Formula & Space group & Case & Functional & Remark & Result & measured \\
\hline
CoNb2 & - & (101) slab, about 10 Å thick, with iron in place of the outermost cobalt & GGA-PBEsol & - & electron work function 4.2 eV & - \\
Ti2Pt9In & P4/mmm & V substituting for Ti, 1 in 4 & r²SCAN & doubtful & total spin moment per cell 1.015 Bohr magnetons & - \\
Y8Sb3Te4S & R-3m & - & GGA-PBEsol & - & average DOS within approximately ±0.4 eV of the Fermi level 0.410 states/eV per atom & - \\
Ga2AuLa & R-3m & In-on-Ga substitution, 1 of 16 replaced & r2SCAN+SOC & - & average DOS within approximately ±0.4 eV of the Fermi level 0.433 states/eV per atom & - \\
NbSi7C8 & P-4m2 & neutral Nb vacancy, 64-atom supercell, elemental reference states & MACE-MPA-0 (machine-learned potential) & - & formation enthalpy 3.5 eV & - \\
(100)-oriented HfSc5N4 surface & C2/m & film 20.2 angstroms in thickness & SG4 & doubtful: it includes the strain energy of another functional's geometry & E_surf 1.3 J m-2 & - \\
Ni3PdTi2ZrP4 & Pm & - & HSE06 & doubtful: it includes the strain energy of another functional's geometry & E_form -1.0 eV atom⁻¹ & - \\
AlNiS2 & I-42d & - & GGA-PBEsol & - & average DOS within approximately ±0.4 eV of the Fermi level 0.600 states/eV per atom; spin polarization near the Fermi level -49.42 %; largest on-site spin moment 0.756 Bohr magnetons & - \\
Hf2AsP & R3m & (11-20) surface, 10.9 Å film & mBEEF & - & average DOS within approximately ±0.2 eV of the Fermi level 0.453 states/eV per atom & - \\
manganese hexafluorotitanate & Fm-3m & - & HISS & doubtful & average electron effective mass 3.83 m_0 & - \\
SiSbTe3 & R-3 & sheet, 1 layer & LDA & - & calculated band-gap energy 1.0 eV & bulk SiSbTe3 (R-3): band gap 0.6 eV (powder, optical absorption edge) \\
EuZn & P4/mmm & neutral Eu-on-Zn antisite, 32-atom cell & GGA-PBEsol & - & average DOS within approximately ±0.4 eV of the Fermi level 2.598 states/eV per atom; spin polarization near the Fermi level 0.91 %; total spin moment per cell 7.574 Bohr magnetons; largest on-site spin moment 6.975 Bohr magnetons & - \\